Simulation summary

Within DFT (PBE), CdS in P6$_{3}$/mmc (at p = 3 GPa) (remark: doubtful) is found to have a static dielectric constant ε$_{0}$ of 28.5. As measured, CdS (P63mc) at ambient pressure has a static permittivity of 9.1.
Within SevenNet-l3i5 (machine-learned potential), HfSn$_{3}$Se$_{8}$ in I-42m is found to have a heat of formation of -0.41 eV per atom.
CaRh2O4 in Fd-3m (+4.5% uniaxial strain along [111]) was studied in SevenNet-l3i5 (machine-learned potential), where its mean atomic volume equals 13.1 Å³ per atom. Experiment gives unstrained CaRh2O4 (Pnma) a volume of 10.48 Å³/atom (diffraction).
Within SevenNet-l3i5 (machine-learned potential), LuNi$_{4}$P$_{2}$ in P4$_{2}$/mnm is found to have a mean atomic volume of 12.7 Å³ per atom.
Within MACE-MPA-0+D3(BJ) (machine-learned potential), a sheet of InSbSeTe2 is found to have a heat of formation of -0.18 eV per atom.
GeSi2N4 in P21/m (-1% biaxial strain in the (001) plane) was studied in GFN1-xTB (tight binding), where its mean atomic volume equals 11.7 Å³ per atom.
Within DFT (PBEsol), W$_{3}$MoS$_{4}$Te$_{4}$ in Pm (uniaxial strain ε = +2% along [010]) is found to have an electronic DOS in a window of about ±0.4 eV centered on the Fermi energy of 0.320 states/eV per atom.
Within r2SCAN meta-GGA, Ta5W5N12 in P321 (+4.5% shear strain between [11-20] and [1-100]) is found to have an electronic DOS in a window of about ±0.4 eV centered on the Fermi energy of 0.304 states/eV per atom.
Within DFT (PBE), SnF$_{2}$ in P4$_{1}$2$_{1}$2 (ε$_{biax}$ = +2% in the (110) plane, all other strains zero) (remark: without LO-TO splitting) is found to have a top zone-centre optical mode of 420 1/cm.
ScCu2GaO4 in P-3m1 (+1.5% biaxial strain in the (0001) plane) was studied in r2SCAN meta-GGA (remark: doubtful), where its orientationally averaged effective hole mass (harmonic average) equals 2.176 m₀.
Within PET-OMAD-S (machine-learned potential), GaTaO4 in I41/amd (on the lattice of AlTaO4) is found to have a lowest Γ-point phonon frequency excluding acoustic modes (imaginary reported as negative) of 61.91 1/cm.
GeSi3O8 in P321 (-1% biaxial strain in the (0001) plane) was studied in GLLB-SC, where its computed lowest direct bandgap equals 7.990 eV.
Mo$_{2}$SSe$_{3}$ in P3m1 was studied in GFN1-xTB (tight binding) (remark: doubtful: it relaxed to a cell whose proportions differ from the given one's by over 8%), where its mean atomic volume equals 19.6 Å³ per atom.
Zn$_{2}$SiO$_{4}$-II ([110]–[001] shear strain: +4.5%) was studied in DFT (PBE), where its mean NN distance equals 1.747 Å, its distance from zinc to the closest atom in its first coordination shell equals 1.974 Å and its maximum first-shell bond length around zinc equals 2.022 Å.
Fe$_{3}$NiB$_{4}$ in Pmn2$_{1}$ (under biaxial strain of +2.25% in the (100) plane) was studied in DFT (PBE), where its net magnetization equals 0.32 μ_B/atom.
Ga4Se3Te3 in C2/m was studied in rev-vdW-DF2, where its electronic DOS in a window of about ±0.2 eV centered on the Fermi energy equals 0.321 states/eV per atom.